Computed values

Calculations on Mg₂ScTaO₆ (space group Pmm2) with GGA-PBE yield an effective mass of electrons of 0.48 m0.

With SevenNet-l3i5 (machine-learned potential), we obtain for silicon (space group I4̄3m) (uniaxial [001] strain of +1.2%) a cell volume per atom of 22.7 Å³ per atom. In the lab, unstrained Si (Fd-3m) shows a volume of 20.02 Å³/atom (diffraction).

With GGA-PBE, we obtain for Cu3Au-type PtCu₃ a second-order elastic constant C44 of 82.29 GPa, a Poisson's ratio from the Hill-averaged bulk and shear moduli of 0.352, a vL (polycrystal) of 4.426 km/s, a polycrystalline transverse sound velocity of 2.115 km/s and a Debye temperature derived from elastic moduli of 301.4 K.

With EAM (force field), we obtain for B11 TiAg (space group P4/nmm) (-1.5% uniaxial strain along [100]) a lowest Γ-point phonon frequency excluding acoustic modes (imaginary reported as negative) of 82.44 cm^-1.